DFT results

| formula | symmetry | system | theory | remark | result | measured |
|---|---|---|---|---|---|---|
| NaCu3Se2 | C2/m | - | r2SCAN+rVV10 | - | ΔHf -0.42 eV atom⁻¹ | - |
| TlInI2 | R-3m | element: Tl | PBEsol, harmonic | - | lowest zone-centre optic phonon frequency in PBEsol (negative values denote imaginary modes) 41 cm-1; PBEsol maximum zone-center phonon frequency without the nonanalytic term 74 cm-1; PBEsol-calculated frequency of the lowest-lying cell-doubling phonon (negative for an unstable mode) 16 cm-1; PBEsol minimum phonon frequency ω_min (negative if imaginary, otherwise set to 0) 0 cm-1; highest phonon frequency calculated with PBEsol 96 cm-1; mean vibrational frequency calculated with the PBEsol functional 50 cm-1 | - |
| KBaAs | F-43m | gap: HSE06, wavelength: 589, thickness: 500 | r2SCAN+rVV10 with independent particles and HSE06's gap, where absorption reaches 1 per μm | by direct transitions alone, 0.45 eV above the indirect gap | E(α = 1 μm⁻¹) 2.03 eV | - |
| CuGa4As3S2 | I-4m2 | - | HSE06 | - | ΔHf -0.53 eV atom⁻¹ | - |
| Na2Ti3O7 (disodium trititanate) | P21/m | - | r2SCAN | - | calculated density 3.46 g/cc; decomposition energy (negative if stable) 8 meV per atom; cohesive energy 6.03 eV atom⁻¹ | density = 3.425 g/cm³ (298 K) |
| alpha-germanium monotelluride | - | - | HSE06 | - | calculated band gap 0.75 eV | optical gap = 0.5 eV |
| Ra3Ga2N4 | Pnna | - | r2SCAN | - | net magnetization 0.00 μB per atom | - |
| ZrP2S6 | P42/m | - | r2SCAN+rVV10 | - | net magnetization 0.00 μB per atom | - |
| LiRhPdGe | Pnma | - | r2SCAN | - | net magnetization 0.00 μB per atom | - |
| KBaP | F-43m | - | r2SCAN+rVV10 | - | average electron effective mass 0.81 m₀ | - |
| PbF4 | I4/mmm | - | r2SCAN, of the electrons alone, at long wavelengths | - | index of refraction 1.663; refractive index anisotropy (Δn) 0.021 | - |
| SnNbS2 | P-6m2 | - | r2SCAN | - | V/N 21.1 A^3/atom | SnNbS2 (P63/mmc): volume = 20.78 Å³/atom (diffraction) |